DFT results

Bi2Sr3 [No. 164] / r2SCAN+rVV10 / magnetic moment 0.0 μB per atom
KSbSn [No. 186] / the RPA on formation and cohesion (on PBEsol's orbitals) / cohesive energy E_coh from ACFDT-RPA 2.61 eV/atom
grattarolaite (Fe3O7P) [No. 160] / r2SCAN+U / magnetic moment 0.0 μB per atom
NiSi3Y [No. 65] / GGA-PBE / formation energy from the elements -0.7 eV/atom
Cs2NaMoF6 [Fm-3m] / GGA-PBEsol / cell volume per atom 17 A^3/atom
CoGaH2Lu [No. 187] / r2SCAN+rVV10 / largest atomic magnetic moment 0.21 Bohr magnetons / magnetization 0.05 T / absolute DOS spin polarization at EF 1 % / magnetic energy difference ΔE = E_other − EFM (lowest-energy other order) 10 meV per magnetic atom
AgBr6Cs2Cu [No. 12] / HSEsol / calculated minimum vertical gap between the valence and conduction bands 1.00 eV / calculated density 4.79 g/cm3 / energy relative to the most stable decomposition products 22 meV atom⁻¹
hollandite O2Ti / GGA-PBE / calculated density 3.36 g/cm3 / energy relative to the most stable decomposition products 60 meV atom⁻¹ / E_coh 6.84 eV/atom; vs experiment: density = 3.46 g/cm³ (hollandite TiO2(H)); O2Ti (phase not stated): cohesive energy = 435 kcal/mol
LiNi2B [R-3m] / r²SCAN / shear modulus μ 69 GPa / modulus of elasticity 176 GPa
CdCsHoTe3 [No. 63] / GGA-PBE (remark: 4f moments left out) / magnetic moment 0.0 μB per atom
CsLaO4Ti [No. 129] / HSE / calculated energy gap 3.4 eV
Na2Po2Zn [No. 72] / r2SCAN+rVV10 / magnetic moment 0.0 μB per atom
AlMg2O6Ta [No. 146] / GGA-PBE / formation energy from the elements -2.8 eV/atom
Br2Cl4Sn3 [No. 62] / HSE / calculated energy gap 3.4 eV
BN [No. 187] / r2SCAN+rVV10 / calculated energy gap 4.9 eV; vs experiment: optical gap = 6.04 eV (deep-UV cryogenic micro-photoluminescence of the exciton)
AgCl3V [No. 148] / r2SCAN+U (remark: the magnetic order is undecided) / largest atomic magnetic moment 2.52 Bohr magnetons / magnetization 0.31 T / magnetic energy difference ΔE = E_other − EFM (lowest-energy other order) -0.1 meV per magnetic atom